Computed values

According to DFT-HSE06, Cd2 K1 Rb1 S4 Sr1 (space group Cm) has a calculated bandgap energy of 2.7 eV.
According to DFT-PBEsol, Pb1 Se2 Zn1 (space group I-42d) has a calculated bandgap energy of 0.8 eV.
At the LC-ωPBE level, O8 Pd1 Sr1 V2 (space group P-3) shows a calculated bandgap energy of 9.0 eV.
According to r2SCAN+D3(BJ), Hf1 Se4 Sr2 (space group Pbam) (cell parameters taken from Sr2HfS4) has a calculated bandgap energy of 1.1 eV.
At the r2SCAN+rVV10 level, HfMoSe3Te (space group P3m1) shows a calculated bandgap energy of 0.0 eV.
According to DFT-HSE06, Cu2 Mg1 Se4 Si1 (space group Pmn21) has a calculated bandgap energy of 2.1 eV.
According to optB88-vdW, F6 N1 S2 Sb1 (space group C2/m) (under an applied pressure of 3 GPa) has a calculated bandgap energy of 2.3 eV.
When CaTe (Fm-3m) is measured, the optical gap is 4.1 eV. According to GW (G0W0@HSE06), CaTe (space group Pm-3m) has a calculated bandgap energy of 0.9 eV.
In experiments on unstrained W0.5Mo0.5S2 (alloy, P63/mmc), the band gap is 1.4 eV (photoluminescence at ambient conditions). At the HSE06+D3(BJ) level, ordered W0.5Mo0.5S2 (space group P-6m2) (uniaxial strain ∥ [11-20]: -1%) shows a calculated bandgap energy of 1.5 eV.
At the DFT-HSE06 level, cubic antiperovskite Mn3CuN (remark: not the ground state) shows a calculated bandgap energy of 0.0 eV.
At the DFT-HSE06 level, Nb1 S3 V2 (space group R32) shows a calculated bandgap energy of 0.0 eV.
According to AM05, C1 N3 Zr4 (space group Pmmm) has a calculated bandgap energy of 0.0 eV.